Computed values

| formula | symmetry | system | method | remark | result | measured |
|---|---|---|---|---|---|---|
| AgCa2GaTe4 | #121 | - | ensemble Monte Carlo (on r2SCAN's valleys corrected by HSE06) | with the atoms held under strain | drop in electron drift velocity from its peak to its value at twice the peak field 23 %; maximum electron drift velocity 0.72 10⁷ cm/s; field E at which electron vd reaches 90% of v_max 22 kV/cm; longitudinal electron mobility (∥ E, Monte Carlo) 360 cm² V⁻¹ s⁻¹; electron peak-velocity field 32 kV/cm; electron ⟨E⟩ at 20 kV/cm 0.067 eV | - |
| BeZnSi2As4 | I-4 | temperature: 300 | hybrid DFT (HSE06) | - | κL along the highest-κL direction (BTE, HSE06, 300 K) 40.64 W m⁻¹ K⁻¹; HSE06-BTE average κ_lat at 300 K with no isotope scattering 41.37 W m⁻¹ K⁻¹; four-phonon scattering fraction for heat-carrying phonons at 300 K (BTE, HSE06) 8.7 %; phonon mean free path at 50% cumulative lattice thermal conductivity at 300 K (BTE, HSE06) 441.5 nm; 300 K lattice thermal conductivity (LTC) along a from the Peierls–Boltzmann equation using HSE06 40.64 W m⁻¹ K⁻¹; b-axis lattice thermal conductivity at 300 K (HSE06, phonon BTE) 40.64 W m⁻¹ K⁻¹ | - |
| pyrite-type palladium diarsenide | - | - | PBEsol with the coupling to phonons | - | electronic specific heat coefficient γ 1.32 mJ/(mol K²) | - |
| Si4W3 | #139 | - | Ziman's formula (on r2SCAN's electron-phonon coupling, with PBEsol's spin-orbit correction) | - | temperature coefficient of resistivity (TCR) due to electron-phonon scattering at 300 K 0.399 % per K | - |
| (111) antiperovskite CInTi3 surface | #221 | - | DFT (r2SCAN) | - | electron work function 4.7 eV | - |
| rock-salt yttrium monosulfide | #225 | - | DFT (r2SCAN) | - | ρ_calc 4.76 g/cc; energy above the lowest-energy combination of other phases -26 meV per atom; cohesive energy 5.79 eV atom⁻¹; electronic density of states at the Fermi level N(EF) 0.45 per eV per atom | density = 4.92 g/cm³ (cubic) |
| Sr3TaAs3O | Pnma | - | r2SCAN+rVV10 | - | lattice thermal conductivity along the a axis at 300 K from the Boltzmann transport equation with r2SCAN 4.30 W m⁻¹ K⁻¹; κ_lat,b (300 K, BTE, r2SCAN) 3.92 W m⁻¹ K⁻¹; lattice thermal conductivity κL in the c direction at 300 K from the phonon BTE with the r2SCAN functional 2.31 W m⁻¹ K⁻¹; Λ50 at 300 K (phonon BTE, r2SCAN) 34.5 nm; isotopically pure average lattice thermal conductivity at 300 K (r2SCAN, BTE) 3.53 W m⁻¹ K⁻¹; four-phonon contribution to the total scattering rate of heat-carrying phonons at 300 K (BTE, r2SCAN) 5.8 % | - |
| Ta2Ni3Ga | P63/mmc | (11-22) surface | DFT (r2SCAN) | - | E_surf 2.5 J m-2 | - |
| MoO6Sc2 | #136 | - | hybrid DFT (HSE06) | - | calculated direct band gap 3.08 eV; calculated Eg^SOC 3.06 eV | - |
| MgCo2Mn2O8 | Imm2 | - | Boltzmann equation in r2SCAN+U | without scattering by spins | κL,max/κL,min at 300 K from the r²SCAN+U phonon BTE 1.16; minimum over directions of the lattice thermal conductivity κl at 300 K from Boltzmann transport using r2SCAN with a Hubbard U correction 41.69 W m⁻¹ K⁻¹; mean phonon thermal conductivity κph at 300 K calculated using r2SCAN with a Hubbard U correction 44.13 W m⁻¹ K⁻¹ | - |
| CaRe2Si2 | Imma | - | DFT (r2SCAN) | - | ρ_calc 8.67 g/cc; energy above the lowest-energy combination of other phases 59 meV per atom; cohesive energy 5.60 eV atom⁻¹; electronic density of states at the Fermi level N(EF) 0.42 per eV per atom | - |
| P4Ru6Ti | #187 | - | DFT (r2SCAN) | - | ρ_calc 8.74 g/cc; energy above the lowest-energy combination of other phases 34 meV per atom; cohesive energy 5.76 eV atom⁻¹; electronic density of states at the Fermi level N(EF) 0.37 per eV per atom | - |
| CoTc | #123 | - | DFT (r2SCAN) | - | total magnetic moment per atom 0.7 μB per atom | - |
| N5Ti4 | #87 | - | r2SCAN+rVV10 | - | ρ_calc 4.77 g/cc; energy above the lowest-energy combination of other phases 45 meV per atom; cohesive energy 6.64 eV atom⁻¹; electronic density of states at the Fermi level N(EF) 0.22 per eV per atom | - |
| SSc2 | #166 | - | DFT (r2SCAN) | - | G-modulus 35 GPa; Young's modulus (Y) 91 GPa | - |
| AsC2Sc4 | #63 | - | DFT (r2SCAN) | - | formation enthalpy -0.9 eV atom⁻¹ | - |
| Cl6CrIn | #5 | - | HSE06, on the structure from r2SCAN | - | electronic dielectric constant 3.20 | - |
| perovskite samarium scandate | - | - | PBE0 | - | formation enthalpy -3.7 eV atom⁻¹ | - |
| IO6ScSr | #163 | - | an optimally tuned hybrid (PBE-based, with a spin-orbit correction) | - | calculated optimally tuned hybrid-functional separation between the lowest direct gap and the fundamental gap 0.16 eV | - |
| GaLa2N3 | #15 | - | HSE06 with spin-orbit coupling where it matters, averaged at 300 K, over all directions | - | ⟨mh*⟩ (HSE06) 1.01 m₀ | - |
| cubic potassium aluminate | - | - | DFT (r2SCAN) | - | calculated direct band gap 3.72 eV | - |
| CdSe5Zn4 | #82 | - | r2SCAN+rVV10 | - | ρ_calc 5.43 g/cc; energy above the lowest-energy combination of other phases 5 meV per atom; cohesive energy 2.96 eV atom⁻¹ | - |
| IrSi | P213 | - | DFT (r2SCAN) | - | bulk modulus 271 GPa | - |
| CuO11V4 | #8 | - | r2SCAN+U | - | ρ_calc 3.99 g/cc; energy above the lowest-energy combination of other phases 34 meV per atom | - |
| (11-1) BiLiO6Si2 surface | #15 | - | DFT (r2SCAN) | - | E_surf 0.7 J m-2 | - |
| MgAs2 | C2/m | - | r2SCAN+rVV10 | - | volume 21 A^3/atom | - |
| Pd2Ga | Pnma | - | DFT (r2SCAN) | - | electrical resistivity of a square nanowire 8 nm wide at 300 K (r2SCAN, with any SOC correction) 22.0 uOhm cm; Drude momentum relaxation time of electrons at 300 K in r2SCAN, with any spin-orbit coupling correction included 12.1 fs; ρph(77 K) from Ziman's formula (r2SCAN, with any SOC correction) 3.29 uOhm cm; bare plasma frequency from the r2SCAN functional, after any correction for spin-orbit effects 4.86 eV; relative increase in electron-phonon resistivity with temperature at 300 K in r²SCAN (spin-orbit correction included, if any) 0.350 % per K; resistivity anisotropy ρ_max/ρ_min 2.61 | - |
| CuGe4Hf2 | #63 | - | r2SCAN+rVV10 | - | volume 17 A^3/atom | volume = 16.57 Å³/atom (diffraction) |
| Ba2O6PrSb | #148 | - | r2SCANh | - | formation enthalpy -2.8 eV atom⁻¹ | - |
| Hg2MgSe3 | #44 | - | r2SCANh | - | calculated VBM–CBM gap 1.0 eV | - |
| LuP3Zn3 | #194 | - | hybrid DFT (HSE06) | - | formation enthalpy -0.7 eV atom⁻¹ | - |
| (111) La3OZr surface | #221 | - | DFT-PBEsol | - | electron work function 3.4 eV | - |